Computed values

Sc2Pd in Fd-3m; r²SCAN; shear modulus: 33 GPa; Young's modulus of elasticity: 89 GPa
BiSc3S6 in Pnma; r2SCAN+rVV10, without spin-orbit coupling, at 300 K; electron density-of-states effective mass: 3.05 m₀; hole DOS mass: 1.24 m₀
Pr2Ir3Al9 in Cmcm; r²SCAN (remark: 4f moments left out); magnetization M: 0.00 Bohr magnetons per atom
ZrGe2O6 in C2/c; HSE; theoretical min. direct gap: 6.00 eV
InRe4C14O14I3 in P-1, (010) surface; r2SCAN+rVV10; E_surf: 0.06 J/m^2
Sr2Ni9Ga in Cmmm; r²SCAN; theoretical density: 7.43 g cm⁻³; energy relative to the most stable decomposition products: 51 meV per atom; cohesive energy: 4.10 eV/atom; N(E_F): 0.75 per eV per atom
InPS4 in I-4; r2SCAN+rVV10; smallest splitting between the lowest and next conduction bands near the conduction band minimum: 0.38 eV; lightest principal electron mass: 0.79 m₀; m*_e along the heaviest axis: 0.88 m₀; magnitude of the exchange splitting of the conduction band edge: 0.00 eV; energy separation to the next conduction band at the CBM: 0.51 eV; minimum energy spacing between the highest and second-highest valence bands near the band edge: 0.42 eV
Ga2VO4 in Imma; r2SCAN+rVV10; compression modulus: 203 GPa
La3BiO6(101) surface in Ibca; r²SCAN; E_surf: 0.74 J/m^2
Ta4AlC3 MAX phase(10-10) surface; the study of adsorption in HSE06 (starting from r2SCAN's structures); ΔE_O* (HSE06): -1.936 eV
SrPdGa2 in Cmcm, (130) surface; r²SCAN; E_surf: 0.85 J/m^2
BaCaGe in Pnma; G0W0@r2SCAN (with r2SCAN's spin-orbit coupling added); theoretical minimum direct band gap (G0W0+SOC): 0.75 eV; theoretical G0W0+SOC direct–fundamental gap difference: 0.00 eV
cubic TiS2 in Fd-3m; r2SCANh; volume per atom: 19.7 A^3/atom; vs experiment: TiS2 (C2/m): volume 39.12 Å³/atom (diffraction)
Ba2InSbSe5 in Cmc21; r2SCAN+rVV10; ΔH_f: -1.40 eV/atom
Cd2ZnO3 in Cmc21, face: (0 1 0); a search for surface states (r2SCAN); theoretical part of the energy gap E_g taken up by surface states: 0.21 eV; theoretical extent of occupied surface states into the band gap: 0.21 eV; theoretical extension of empty surface states into the gap from the conduction band edge: 0.00 eV
Ti7Sn4 in C2/m; r2SCAN+rVV10 (remark: the magnetic order is undecided); magnetization M: 0.10 Bohr magnetons per atom
RbAuBi2 in P2/m; r2SCAN+rVV10; elongation ratio of the Wulff shape: 1.19; flatness of the Wulff polyhedron: 1.08; area fraction of the dominant facet family in the Wulff shape: 32 %; Wulff-averaged surface energy: 0.378 J/m^2; ΔE_f (5 nm particle): -0.162 eV/atom; sphericity of the Wulff shape: 0.92
Na5AgGe2S7 in C2/c; HSE; theoretical min. direct gap: 2.95 eV; bandgap calculated with spin–orbit coupling (SOC): 2.93 eV
Cu2ZnSiS4 in Pc; HSE; theoretical min. direct gap: 3.06 eV; vs experiment: Cu2ZnSiS4 (wurtz-stannite, Pmn21): smallest direct gap 3.32 eV (300 K)
PtSbI(001) surface in P42/mmc; r2SCAN+rVV10; vacuum work function: 5.32 eV
ordered Sb2Se0.75S2.25 in P-1; r²SCAN; optical dielectric constant calculated with r2SCAN: 12.04
MnP-type PdGe in Pnma; revTPSS; volume per atom: 15.8 A^3/atom; vs experiment: volume 15.75 Å³/atom (diffraction)
antiperovskite Nd3AlC(111) surface; r²SCAN; E_surf: 1.08 J/m^2
YZr4N6 in Cmcm; r²SCAN; volume per atom: 12.8 A^3/atom